Simulation summary

crystal  space group  system  functional  remark  result  observed
Hf₄Ni₄AlGaSb₂  I4̄, #82  -  r2SCAN  -  theoretical band gap 0.62 eV  -
Mg₃Au₂In  P4/mmm, #123  -  r2SCAN  -  density 8.363 g/cm³; mean distance to the nearest neighbour 2.876 Å; lattice constant a 3.245 Å; mean distance from the Au site to its 13 nearest neighbours 2.990 Å  -
NbTaCN  P31m, #157  -  r2SCAN  -  formation energy -0.84 eV/atom  -
delafossite PdCoO₂  -  +1.6% equibiaxial strain in (101̄0), other strain components zero  OFR2  -  density of states within about 0.2 eV of the Fermi level 0.177 states/eV per atom; mean Fermi velocity 4.876 10⁵ m/s  -
BaSnN₂  I4̄2d, #122  -  SOGGA  -  bulk modulus 88 GPa  -
V2MoTe6  C2/m  -0.75% uniaxial strain along [010]  r2SCAN+D3(BJ)  -  lattice constant a 17.19 Å; lattice constant b 3.524 Å; lattice constant c 8.001 Å; density 7.132 g/cm³; mean distance to the nearest neighbour 2.621 Å; shortest distance from Te to its first shell of neighbours 2.542 Å  -
YIrP2  I-4m2  -  HSE06  -  formation energy -1.13 eV/atom  -
Fe₆ZnSi  P4/mmm, #123  -  PET-OMat-S (machine-learned potential)  doubtful: it relaxed to a cell whose proportions differ from the given one's by over 8%  lowest optical phonon at the zone centre (negative if imaginary) 76.98 cm⁻¹  -
AgCuF₆  R3̄, #148  +1.2% isotropic strain within the (112̄0) plane  HSE06  -  magnetic moment 0.00 μB/atom  -
Au₂ZrAl  P4/mmm, #123  in the Au₂AgAl lattice  HISS  doubtful  density of states within about 0.2 eV of the Fermi level 0.508 states/eV per atom; mean Fermi velocity 6.487 10⁵ m/s  -
TaMn₃Ge₂C₂  P3m1, #156  -  r2SCAN+rVV10  -  formation energy -0.20 eV/atom  -
HgGa₄P₄Te  R3m, #160  -3.6% isotropic strain within the (0001) plane  r2SCAN  -  strain normal to the (0001) plane 2.050 %  -
CsHF  C2/m, #12  -  PBEsol  -  lowest optical phonon at the zone centre (negative if imaginary) 35.94 cm⁻¹; mean electronic relative permittivity 2.192; long-wavelength refractive index (mean over directions) 1.481  -
MoW3  Immm  +2% biaxial strain in the (010) plane  PBEsol  -  lowest optical phonon at the zone centre (negative if imaginary) 115.1 cm⁻¹  -
LaCo₄Al₃  R3̄m, #166  -  HSE06  -  volume 14.2 Å³/atom  -
Na₂YBiSe₄  P2/m, #10  -  SOGGA11  -  volume 27.1 Å³/atom  -
Mg₂SiO₄  Cmc2₁, #36  -  r2SCAN  without LO-TO splitting  highest zone-center phonon 899 cm-1  Mg2SiO4 (Fd-3m): highest zone-centre phonon = 834 cm⁻¹ (Raman)
MgHg2SSe2  Cmc21  -  r2SCAN  -  lowest optical phonon at the zone centre (negative if imaginary) 22.60 cm⁻¹; mean lattice thermal conductivity at 300 K 0.657 W/(m K); mean lattice thermal conductivity at 300 K with a single isotope of each element 0.662 W/(m K)  -
TbOF  P4/nmm, #129  in the ErOF lattice  HSE06  -  density of states within about 0.2 eV of the Fermi level 0.694 states/eV per atom; spin polarisation near the Fermi level -99.88 %; largest spin moment on one atom 5.919 μB  -
Cd₂Zn₄TeSSe₄  P1, #1  -  PBEsol  -  longitudinal speed of sound in a polycrystal 4.064 km/s; transverse speed of sound in a polycrystal 2.065 km/s; elastic Debye temperature 237.4 K  -
Cd₃Zn₄Se₇  R3m, #160  +2% equibiaxial strain in (0001), other strain components zero  PBEsol  -  theoretical band gap 0.60 eV  -
Sc₂Ru₃Ir  R3̄m, #166  in the Sc₂Fe₃Ir lattice  PBEsol  -  lowest optical phonon at the zone centre (negative if imaginary) 72.18 cm⁻¹  -
Ca2Pd3Ag  R-3m  -  HSE06  -  theoretical band gap 0.00 eV  -
CuCdAlS₃  Cm, #8  -  HSE06  -  theoretical band gap 1.96 eV  -